Formula & Symmetry & Functional & Computed band gap [eV] & experimental value \\
\hline
tetragonal LaGa$_{2}$Al$_{2}$ & I4/mmm & r2SCAN & 0.00 & - \\
Ca4N2S & Pnma & HSE06 & 3.01 & - \\
CuAu-ordered GaAlAs2 & P-4m2 & HSE06 & 1.84 & - \\
monoclinic double perovskite Sr$_{2}$CaMoO$_{6}$ & - & HSE06 & 3.79 & band gap = 2.7 eV (powder, diffuse reflectance) \\
trigonal SrZnO$_{2}$ & P3$_{1}$21 & r2SCAN & 2.74 & SrZnO2 (Pnma): band gap = 3.95 eV (nanostructure, optical absorption edge) \\
tetragonal Th$_{2}$Tl & I4/mcm & r2SCAN & 0.00 & - \\
monoclinic LiBaAlF$_{6}$ & P2$_{1}$/c & r2SCAN & 8.51 & - \\
cubic Cd$_{4}$OS$_{3}$ & P$\bar{4}$3m & G0W0 with spin-orbit coupling & 1.54 & - \\
rhombohedral SrSc$_{4}$Pt$_{5}$ & R$\bar{3}$m & r²SCAN+rVV10 & 0.00 & - \\
trigonal Ba$_{4}$Te$_{2}$I$_{3}$ & P$\bar{3}$m1 & r2SCAN & 0.00 & - \\
tetragonal Zn$_{2}$GeS$_{4}$ & I$\bar{4}$ & HSE06 & 3.11 & - \\
tetragonal Zn$_{4}$BeS$_{5}$ & I$\bar{4}$m2 & HSE06 & 3.76 & - \\
Sr2YSbO6 & P21/c & HSE06 & 5.78 & - \\
Bi2GeO5 & Cmc21 & HSE06 & 3.76 & Bi2GeO5 (orthorhombic, Cmc21): optical gap = 3.35 eV (powder, nanostructure, from absorption edge near 370 nm, nanosheet microflowers, UV-vis diffuse reflectance) \\
SrAl2S4 & Cccm & TASK & 5.63 & - \\
rhombohedral LaWN$_{3}$ & R3c & HSE06 & 2.03 & band gap = 1.2 eV (powder) \\
cubic In$_{7}$GaP$_{8}$ & F$\bar{4}$3m & HSE06 & 1.41 & - \\
Sc5In2Si & I4/mcm & r2SCAN & 0.00 & - \\
tetragonal HgCd$_{2}$ & I4/mmm & r2SCAN & 0.00 & - \\
orthorhombic Y$_{3}$SbO$_{7}$ & Cmcm & HSE06 & 4.86 & - \\
cubic Zn$_{4}$SeS$_{3}$ & P$\bar{4}$3m & G0W0 with spin-orbit coupling & 3.30 & - \\
ZrGeO4 & I41/a & PBE0 & 6.59 & - \\
cubic Ba$_{8}$Zr$_{3}$Sb$_{4}$O$_{24}$ & Pm$\bar{3}$m & evGW0 & 5.60 & - \\
orthorhombic Zr$_{3}$GaN & Cmcm & r2SCAN & 0.00 & - \\
orthorhombic La$_{3}$GaO$_{6}$ & Cmc2$_{1}$ & r2SCAN & 4.45 & - \\
hexagonal Ta$_{4}$GaAlC$_{2}$ & P$\bar{6}$m2 & r2SCAN & 0.00 & - \\
triclinic LaVN$_{3}$ & P1 & HSE06 & 1.62 & - \\
trigonal SrMg$_{5}$Sb$_{4}$ & P$\bar{3}$m1 & HSE06 & 0.88 & - \\
rhombohedral MgZrO$_{3}$ & R3c & r2SCAN & 5.31 & - \\
monoclinic Zn$_{3}$TeSe$_{2}$ & Cc & HSE06 & 2.21 & - \\
CuCdAlTe3 & Cm & an optimally tuned hybrid with spin-orbit coupling & 1.65 & - \\
rhombohedral RbLaS2 & R-3m, no. 166 & DD-r²SCANH with spin-orbit coupling & 4.22 & RbLaS2 (R-3m): optical gap = 3.84 eV (at room temperature, from photoluminescence excitation spectra, on an Eu-doped single crystal) \\